formula & space group & system & method & remark & calculated E$_g$ [eV] & experiment \\
\hline
V$_3$C$_2$N & Immm, #71 & +0.5% biaxial strain in the (001) plane & HISS & - & 0.00 & - \\
H3SBr & R3m & - & HSE06+D3 & - & 5.74 & - \\
Na$_2$SnZrS$_4$ & P2/m, #10 & on the lattice of Na2SnZrSe4 & r2SCAN0 & - & 1.64 & - \\
IrNiGeSi & Pmn21 & - & HSE03+SOC & - & 0.00 & - \\
Hg3NBr3 & Pm & - & HISS+SOC & - & 1.82 & - \\
In$_5$As$_2$Sb$_3$ & R3m, #160 & - & HSE12s & - & 0.00 & InAs0.4Sb0.6 (alloy, F-43m): optical gap = 0.1 eV (298 K, approximate composition of gap minimum; may be raised by Moss-Burstein shift, optical absorption) \\
In$_4$PAs$_2$Sb & I-4, #82 & - & hybrid DFT (HSE06) & - & 0.45 & - \\
Ga3AlP3N & Pmm2 & - & WC & - & 0.00 & - \\
YTeH & P-6m2, #187 & -2.4% uniaxial strain along [0001] & hybrid DFT (HSE06) & - & 1.96 & - \\
LuPd2Si2 & I4/mmm & - & hybrid DFT (HSE06) & - & 0.00 & band gap = 0 eV (a metal, no gap) \\
HfTa$_2$C$_3$ & Immm, #71 & - & DFT-PBEsol & - & 0.00 & - \\
YLuV$_2$Se$_8$ & I-4, #82 & -0.75% biaxial strain in the (001) plane & HSE12 & - & 1.16 & - \\
TaNi$_6$Cd & P4/mmm, #123 & on the lattice of TaNi6In & DFT-PBEsol & - & 0.00 & - \\
BaSrAg4S4 & C2/m & - & DFT (r2SCAN) & - & 1.25 & - \\
delta-Sb$_2$Te & - & - & rVV10 & - & 0.00 & - \\
Ni$_2$AgSn & P6$_3$/mmc, #194 & on the lattice of Ni2InSn & HSEsol & - & 0.00 & - \\
cubic barium zirconate & Pm-3m, #221 & +2% uniaxial strain along [001], other dimensions held & QSGW & - & 5.52 & unstrained BaZrO3 (Pm-3m): band gap = 4.93 eV (powder, diffuse reflectance) \\
SrVO$_2$ & R-3m, #166 & - & HSEsol & not the ground state & 1.32 & - \\
MgCd$_3$Te$_4$ & Pmm2, #25 & - & DFT-PBEsol & - & 1.03 & - \\
Ag$_2$InScO$_4$ & P-3m1, #164 & - & DFT-PBEsol & - & 0.81 & - \\
La$_3$YBi$_4$ & Cmmm, #65 & +2.25% shear strain between [100] and [001] & r2SCAN+SOC & - & 0.00 & - \\
Li$_2$HgSe$_2$ & I4/mmm, #139 & - & GW (G0W0@PBE) & - & 1.67 & - \\
Cd2HfO4 & C2/m & - & DFT-PBEsol & - & 1.72 & - \\
Al$_3$SbTe$_2$ & C2/m, #12 & - & HISS & - & 0.00 & - \\
In$_2$GaAsPSb & P1, #1 & - & r2SCAN-L & - & 0.00 & - \\
Hf$_2$ZrCN$_2$ & I4mm, #107 & - & HSE12s+SOC & - & 0.00 & - \\
Hf2SSeTe2 & P3m1 & - & DFT (r2SCAN) & - & 0.00 & - \\
CdHg$_2$ZnS$_4$ & P3m1, #156 & on the lattice of MgHg2ZnS4 & CAM-B3LYP & - & 3.87 & - \\
TiTaCN & R-3m, #166 & - & N12 & - & 0.00 & - \\
Sr$_2$CuAgF$_8$ & Fmmm, #69 & - & SOGGA & - & 0.00 & - \\
Sc3Al2AgSe8 & R3m & - & hybrid DFT (HSE06) & - & 1.14 & - \\
NaAgCdGeSe4 & I-4 & - & DD-RSH-CAM & - & 2.34 & - \\